Computed values

We ran DFT-PBEsol on Na2Zn3(SeO3)4 in C2/c and found that its theoretical Eg (direct) is 3.69 eV.
We ran CAM-B3LYP on marcasite-type ruthenium diantimonide (structure from r2SCAN relaxation) and found that its theoretical Eg (direct) is 3.30 eV. Measurements on it find a smallest direct gap of 0.79 eV (orthorhombic marcasite-type, single crystal, along c, infrared reflectivity).
When karrooite (magnesium dititanate) is calculated with PBE0, the theoretical Eg (direct) is 5.34 eV. Measurements on MgTi2O5 (Cmcm) find a band gap of 3.4 eV (pseudobrookite).
We ran G0W0@HSE06 on tetragonal CsPb2Br5 (using the r2SCAN-rVV10 relaxed structure) and found that its theoretical Eg (direct) is 5.24 eV.
When Na2CdGe2S6 in Cc is calculated with r²SCAN+rVV10, the theoretical Eg (direct) is 2.78 eV.
We ran r²SCAN0 on orthorhombic calcium dibromide and found that its theoretical Eg (direct) is 7.04 eV.
We ran PBE+D3 on strontium gallium sulfide (SrGa2S4) in No. 70 and found that its theoretical Eg (direct) is 2.86 eV.
We ran B3LYP on NbS2Cl2 in C2/m (remark: it relaxed far from the starting structure) and found that its theoretical Eg (direct) is 3.08 eV.
When potassium triborate (KB3O5) in No. 14 is calculated with DFT-HSE06, the theoretical Eg (direct) is 6.92 eV.
When Rb2Zn3(SeO3)4 in No. 14 is calculated with B3LYP, the theoretical Eg (direct) is 6.00 eV.
We ran HSE06+D3 on BaLa2ZnO5 in I4/mcm and found that its theoretical Eg (direct) is 4.93 eV.
We ran QSGW with the vertex on cubic scandium sesquioxide (structure from r2SCAN relaxation) and found that its theoretical Eg (direct) is 7.74 eV. Experimentally, it has a band gap of 6.3 eV (bixbyite).
When CsYZnSe3 in No. 63 is calculated with LAK, the theoretical Eg (direct) is 2.86 eV. As measured, it has a band gap of 2.29 eV ((001) face, optical).
When dodecacalcium hepta-aluminate (Ca12Al14O33) in No. 82 is calculated with r²SCAN0, the theoretical Eg (direct) is 4.08 eV. As measured, Ca12Al14O33 (I-43d) has a band gap of 7.0 eV (stoichiometric insulating C12A7, approximate).
When alpha-molybdic anhydride (using the r2SCAN-rVV10 relaxed structure) is calculated with G0W0@r²SCAN, the theoretical Eg (direct) is 4.60 eV. In experiments on MoO3 (orthorhombic alpha-MoO3, Pnma), the smallest direct gap is 3.2 eV (nanostructure, diffuse reflectance spectroscopy).
When Ba2V2Te2O11 in No. 11 (structure from r2SCAN relaxation) is calculated with DFT-HSE06, the theoretical Eg (direct) is 4.61 eV.